Q: What does SCAN give for cubic tin telluride (remark: negative for an imaginary frequency, so the structure is unstable in this method; without LO-TO splitting)?
A: The highest optical phonon frequency at Γ is -55 cm⁻¹.
In experiments on it, the zone-centre TO phonon is 3.2 meV (rock salt, 4 K).

Q: What does r2SCAN+rVV10 give for spinel cobalt(II,III) oxide?
A: The C33 is 322 GPa, the C44 is 109 GPa and the C66 is 109 GPa.

Task: estimate the DFT-LDA result for AlTa₄C₃ MAX phase.
Answer: E_f -0.59 eV atom⁻¹

Task: estimate the DFT-LDA result for TlGaTe₂ (thallium gallium telluride) (I4/mcm).
Answer: E_f -0.31 eV atom⁻¹

Q: What does DFT-LDA give for Td-tungsten ditelluride?
A: The E_f is -0.11 eV atom⁻¹.
In the lab, it shows a formation enthalpy of -38 kJ/mol, or -0.131 eV/atom (single crystal, 298.15 K, fluorine combustion calorimetry).

Task: estimate the PET-MAD, Reuss's bound at 300 K, on a structure that the potential relaxed and DFT didn't result for rock-salt barium sulfide (Fm-3m).
Answer: bulk modulus B 43 GPa
When it is measured, the bulk modulus is 39.42 GPa (powder).

Task: estimate the r2SCAN+rVV10 result for Tl₂S (thallium(I) sulfide) (R3).
Answer: unit cell dimension a 12.185 angstrom and cell length c 18.175 angstrom
Measurements on it find a = 12.2, c = 18.17 Å (distorted anti-CdI2 type).

Task: estimate the r2SCAN0 result for skutterudite Ru₄CeP₁₂.
Answer: cell volume per atom 15.1 Å³/atom

Q: What does r2SCAN0 give for spinel zinc thiochromite?
A: The polycrystalline shear modulus G is 50.2 GPa, the E_iso is 129 GPa, the ν (polycrystalline) is 0.287, the C11 is 151 GPa, the C12 is 75.4 GPa and the C13 is 75.4 GPa.

Task: estimate the r2SCAN+rVV10 result for Cs3Cu2I5 (Pnma).
Answer: unit cell dimension a 10.089 angstrom, length of lattice vector b 11.576 angstrom and cell length c 14.145 angstrom
In experiments on it, a = 10.174, b = 11.653, c = 14.362 Å (diffraction, on the paper's own axes).

Q: What does optB88-vdW give for cubic Laves phase LaAl2 (Fd-3m)?
A: The C33 is 137 GPa, the C44 is 38.9 GPa and the C66 is 38.9 GPa.

Task: estimate the vdW-DF2 result for L12 Pt₃Co.
Answer: E_f -0.06 eV atom⁻¹